Calculated properties

* KScBr4 [Cmmm]: PBE direction-averaged hole mass mh (harmonic mean) 2.679 m_e
* wurtzite indium(III) phosphide [P63mc], +4.5% uniaxial strain along [0001]: PBEsol (remark: doubtful: the gap is so narrow that the bands may be inverted) direction-averaged hole mass mh (harmonic mean) 0.086 m_e; vs experiment: InP (P63mc): hole mass 0.81 m_e (nanostructure, along c, magneto-photoluminescence up to 29 T)
* MgZnSi2O6 [R3]: PBEsol direction-averaged hole mass mh (harmonic mean) 2.371 m_e
* ordered CdS0.125Se0.875 [Pm]: LDA direction-averaged hole mass mh (harmonic mean) 0.165 m_e
* Na3LiNb4O12 [C2]: PBEsol (remark: doubtful) direction-averaged hole mass mh (harmonic mean) 2.934 m_e
* ordered Hf0.75Ti0.25O2 [I-42m]: rVV10+U direction-averaged hole mass mh (harmonic mean) 1.666 m_e
* WMo3S3Te5 [Cm], +1.2% shear strain between [010] and [001]: optB88-vdW direction-averaged hole mass mh (harmonic mean) 1.960 m_e
* WMo3S7Se [P3m1], -1% biaxial strain in the (0001) plane: PBEsol direction-averaged hole mass mh (harmonic mean) 1.046 m_e
* LaB2O4Cl [P-1], at 8 GPa: r2SCAN (remark: doubtful) direction-averaged hole mass mh (harmonic mean) 2.032 m_e
* Zn3WN4 [Pmn21]: PBEsol direction-averaged hole mass mh (harmonic mean) 1.353 m_e
* GeBi3SbSe7 [P3m1]: r²SCAN+rVV10 direction-averaged hole mass mh (harmonic mean) 0.265 m_e
* Sc3YGa2N6 [Cm]: PBEsol direction-averaged hole mass mh (harmonic mean) 0.848 m_e
* Al6MoO12 [R-3], +1.12% shear strain between [11-20] and [1-100]: r2SCAN (remark: doubtful) direction-averaged hole mass mh (harmonic mean) 1.018 m_e
* HfZr2S6 [P-3m1], +0.75% shear strain between [1-100] and [11-20]: rev-vdW-DF2 direction-averaged hole mass mh (harmonic mean) 0.697 m_e, ΔE vs. the undeformed cell 0.238 meV/atom, shear stress 0.421 GPa
* LaYH6O6 [P-6], -2.4% biaxial strain in the (0001) plane: PBEsol direction-averaged hole mass mh (harmonic mean) 0.970 m_e, ΔE vs. the undeformed cell 3.968 meV/atom, mean in-plane stress (negative in compression) -2.895 GPa
* MoS2, sheet: non-SCC DFTB+LJ (tight binding) direction-averaged hole mass mh (harmonic mean) 0.695 m_e
* CdZnGe2O6 [R3]: PBEsol (remark: doubtful) direction-averaged hole mass mh (harmonic mean) 2.526 m_e
* rock-salt lithium chloride: PBE (remark: doubtful) direction-averaged hole mass mh (harmonic mean) 1.155 m_e
* Ba2HfZrO6 [Fm-3m], +3% uniaxial strain along [110], other dimensions held: PBE direction-averaged hole mass mh (harmonic mean) 1.258 m_e, ΔE vs. the undeformed cell 10.74 meV/atom, uniaxial stress (+ tensile, − compressive) 7.730 GPa
* SrSnN2 [P4/nmm], at 20 GPa: revTPSS direction-averaged hole mass mh (harmonic mean) 0.780 m_e
* HgClI [P-4m2], +1.5% shear strain between [100] and [001]: PBE+D3(BJ) (remark: doubtful) direction-averaged hole mass mh (harmonic mean) 0.548 m_e
* high quartz (silicon dioxide): PBEsol (remark: doubtful) direction-averaged hole mass mh (harmonic mean) 2.673 m_e
* SnZnO2 [P4mm]: RPBE direction-averaged hole mass mh (harmonic mean) 0.882 m_e
* HAlO2 [Pa-3], +1.6% uniaxial strain along [001]: LDA direction-averaged hole mass mh (harmonic mean) 1.079 m_e
* In4AlPAs4 [Cm], -2% biaxial strain in the (010) plane: PBEsol (remark: doubtful: the gap is so narrow that the bands may be inverted) direction-averaged hole mass mh (harmonic mean) 0.061 m_e
* HfSnO4 [I41/a]: r2SCAN (remark: doubtful) direction-averaged hole mass mh (harmonic mean) 1.446 m_e
* Hg6Si2O7 [C2/m]: LDA direction-averaged hole mass mh (harmonic mean) 0.737 m_e
* cubic perovskite potassium trifluorozincate, -2.25% uniaxial strain along [001], other dimensions held: PBEsol (remark: doubtful) direction-averaged hole mass mh (harmonic mean) 1.079 m_e, uniaxial stress (+ tensile, − compressive) -3.540 GPa
* PbMgFeH6 [F-43m], at 16 GPa: revPBE (remark: doubtful) direction-averaged hole mass mh (harmonic mean) 1.989 m_e
* PbLa2TiO6 [R32], at 6 GPa: PBE direction-averaged hole mass mh (harmonic mean) 2.148 m_e
* ScAlSi2O7 [C2]: PBE (remark: doubtful) direction-averaged hole mass mh (harmonic mean) 2.760 m_e
* thallium(I) bromide (TlBr) [Pm-3m], on the lattice of TlCl: LDA direction-averaged hole mass mh (harmonic mean) 0.177 m_e; vs experiment: unstrained TlBr (cubic, Pm-3m): hole mass 0.7 m_e (polaron)